{"formula": "PtTiZr2Si4", "sg": "Pm, #6", "case": "+2% (001) biaxial strain", "xc": "PET-MAD-S 1.6 (machine-learned potential)", "energy relative to the unstrained cell [meV/atom]": 5.788, "mean in-plane stress, positive in tension [GPa]": 2.652}
{"formula": "Sn3Si7C2", "sg": "P3m1, #156", "xc": "DFT-PBEsol", "volume [Å³/atom]": 21}
{"formula": "Ti3VSi4", "sg": "Pmmm", "case": "-3% biaxial strain in the (010) plane", "xc": "DFT-PBE", "volume [Å³/atom]": 14}
{"formula": "Mo2Ti2C3", "sg": "R3m, #160", "case": "+1% (0001) biaxial strain", "xc": "DFT-PBE", "density of states within about 0.2 eV of the Fermi level [states/eV per atom]": 0.556, "energy relative to the unstrained cell [meV/atom]": 3.778, "mean in-plane stress, positive in tension [GPa]": 5.043}
{"formula": "Hf2GeSiO8", "sg": "Pm, #6", "xc": "PET-OMat-S (machine-learned potential)", "bulk modulus [GPa]": 220}
{"formula": "ZrSnS4", "sg": "C2/m", "xc": "PBE+D3(BJ)", "density of states within about 0.4 eV of the Fermi level [states/eV per atom]": 0.113}
{"formula": "SnTi3", "sg": "Pm-3m, #221", "case": "+0.75% axial strain in the [001] direction", "xc": "DFT-PBEsol", "volume [Å³/atom]": 17}
{"formula": "rock salt MgS", "experimental value": "bulk modulus = 78.9 GPa (powder, high-pressure equation of state)", "xc": "DFT-PBE", "bulk modulus [GPa]": 75}